First-principles data

GeF4 in I-43m, at 3 GPa | HSE06+D3 | theoretical smallest direct gap: 8.174 eV
Nb3Ti2Mo4 in P-3m1, on the lattice of Nb3W2Mo4 | PBEsol (remark: doubtful) | density of states within about 0.2 eV of the Fermi level: 1.042 states/eV per atom
HfTaNi6 in P-6m2 | PBEsol | resistivity at 300 K: 24 μΩ cm
Sr2TiPbO6 in C2/m | MACE-MPA-0 (machine-learned potential) (remark: without LO-TO splitting) | top optical phonon: 696 cm⁻¹
Al2In2AsBi3 in Pmm2 | HISS | theoretical band gap: 0.0 eV
NaLi<sub>2</sub>TaO<sub>4</sub> in C2/m, monoclinic | r²SCAN (remark: doubtful) | mean electron mass: 1.09 electron masses
SrAlPdGe<sub>2</sub> in I-4m2, tetragonal | r²SCAN | theoretical band gap: 0.0 eV
MgZn<sub>6</sub>Te<sub>7</sub> in R3m, rhombohedral | PBEsol (remark: doubtful) | mean electronic relative permittivity: 8.531 | mean lattice thermal conductivity at 300 K: 11.74 W/(m K) | lattice thermal conductivity across the c axis at 300 K: 12.84 W/(m K) | lattice thermal conductivity along the c axis at 300 K: 9.561 W/(m K) | mean lattice thermal conductivity at 300 K with a single isotope of each element: 12.17 W/(m K) | long-wavelength refractive index (mean over directions): 2.921
InGaAl2N4 in P-42m, at 10 GPa | r²SCAN (remark: without LO-TO splitting) | top optical phonon: 730 cm⁻¹
In<sub>6</sub>LuScO<sub>2</sub> in Fm-3m, cubic | rMS-RPBEl | volume: 22 Å³ per atom
Na<sub>3</sub>LuI<sub>6</sub> in R3, rhombohedral | r²SCAN | lowest optical phonon at the zone centre (negative if imaginary): 37.21 cm⁻¹
NaRbBi<sub>2</sub>S<sub>4</sub> in C2, monoclinic | r2SCAN+D3(BJ)-ATM | theoretical band gap: 1.8 eV
Ni<sub>8</sub>Li<sub>3</sub>Cu in P-3m1, trigonal | HSE06 | net moment: 0.5 μB per atom
CoMn in Pm-3m | vdW-DF | net moment: 2.0 μB per atom
AuRhIn2 in P4/mmm | HSE06 | lowest optical phonon at the zone centre (negative if imaginary): 25.79 cm⁻¹
MnSc<sub>2</sub>O in R3m, rhombohedral | r2SCAN+rVV10 | theoretical band gap: 0.0 eV
ZrMoS4 in Pmmn | r2SCAN+rVV10 | energy of formation: -1.2 eV per atom
AgCu8 in I4/mmm, +0.8% biaxial strain in the (001) plane | PBEsol | volume: 12 Å³ per atom
SnC in P42/mnm | rev-vdW-DF2 | volume: 17 Å³ per atom
BaZnO<sub>2</sub> in Cmcm, orthorhombic, biaxially strained by +2% in the (010) plane | PET-OMAD-S (machine-learned potential) | mean lattice thermal conductivity at 300 K: 3.154 W/(m K) | mean lattice thermal conductivity at 300 K with a single isotope of each element: 3.168 W/(m K)
ordered Ga<sub>0.25</sub>Al<sub>0.75</sub>N in P-43m, cubic, +1.5% biaxial strain parallel to (111), zero out-of-plane strain | B3LYP | theoretical smallest direct gap: 5.027 eV [experimental value: Ga0.25Al0.75N (alloy, wurtzite, P63mc): band gap = 5.25 eV (film, 300 K, deep-UV photoluminescence)]
BiSb<sub>3</sub>Se<sub>2</sub>Te<sub>4</sub> in R3m, rhombohedral | mBEEF (remark: doubtful: it includes the strain energy of another functional's geometry) | energy of formation: -0.2 eV per atom
PdZn2 in Fm-3m | MACE-MPA-0 (machine-learned potential) | volume: 18 Å³ per atom
Cu3SbS4 in P-43m | PBEsol | lowest optical phonon at the zone centre (negative if imaginary): 73.61 cm⁻¹